DFT-PBE gives Co2NiPt (I4/mmm) (remark: doubtful) a lattice constant c of 7.429 Å.
DFT (r2SCAN) predicts that ordered Sc0.8In0.2N (R-3m, no. 166) (+0.75% uniaxial strain along [11-20]) has a lattice constant c of 39.10 Å, a density of 5.148 g/cm³, a mean distance to the nearest neighbour of 2.257 Å, a shortest distance from In to its first shell of neighbours of 2.305 Å, a longest distance from In to its first shell of neighbours of 2.319 Å and a mean transverse strain of -0.143 %.
Experiment gives unstrained LiAsF6 (R-3) a = 5.016, c = 13.028 Å (powder XRD). DFT-PBE predicts that lithium hexafluoroarsenate (R-3, no. 148) (+1% biaxial strain in the (10-10) plane) has a lattice constant c of 13.41 Å, a density of 3.122 g/cm³, a mean distance to the nearest neighbour of 1.810 Å, a shortest distance from F to its first shell of neighbours of 1.773 Å, a longest distance from F to its first shell of neighbours of 1.773 Å and a strain normal to the (10-10) plane of -0.341 %.
DFT-PBEsol predicts that CuPt-ordered InAs0.5Sb0.5 (R3m, no. 160) (+1% biaxial strain in the (10-10) plane) has a lattice constant c of 22.10 Å, a density of 5.566 g/cm³, a mean distance to the nearest neighbour of 2.696 Å, a shortest distance from In to its first shell of neighbours of 2.651 Å, a longest distance from In to its first shell of neighbours of 2.842 Å and a strain normal to the (10-10) plane of -0.785 %.
As measured, unstrained Rh2O3 (D5_1 type (corundum), R-3c) has a = 5.11, c = 13.83 Å. As measured, unstrained Rh2O3 (hexagonal, R-3c) has a density of 8.2 g/cm³ (298 K). DFT-PBEsol gives alpha-rhodium(III) oxide (+1.5% biaxial strain in the (10-10) plane) a lattice constant c of 14.11 Å, a density of 7.850 g/cm³, a mean distance to the nearest neighbour of 2.037 Å, a shortest distance from O to its first shell of neighbours of 2.036 Å, a longest distance from O to its first shell of neighbours of 2.084 Å and a strain normal to the (10-10) plane of -1.629 %.
DFT-PBE gives Li2TaNbO6 (R-3) (-2% biaxial strain in the (10-10) plane) a lattice constant c of 13.57 Å, a density of 6.031 g/cm³, a mean distance to the nearest neighbour of 1.969 Å, a shortest distance from O to its first shell of neighbours of 1.959 Å, a longest distance from O to its first shell of neighbours of 1.994 Å and a strain normal to the (10-10) plane of 1.342 %.
DFT-PBEsol gives PbGeSi14 (P-42m) (+2% biaxial strain in the (100) plane) a lattice constant c of 11.28 Å, a density of 3.234 g/cm³, a mean distance to the nearest neighbour of 2.397 Å, a shortest distance from Ge to its first shell of neighbours of 2.403 Å, a longest distance from Ge to its first shell of neighbours of 2.403 Å and a strain normal to the (100) plane of -1.703 %.
DFT-PBE predicts that Mo4ZrRuN6 (P3m1, no. 156) (-1% uniaxial strain along [1-100]) has a lattice constant c of 17.08 Å, a density of 8.830 g/cm³, a mean distance to the nearest neighbour of 2.152 Å, a shortest distance from Ru to its first shell of neighbours of 2.080 Å, a longest distance from Ru to its first shell of neighbours of 2.251 Å and a mean transverse strain of 0.270 %.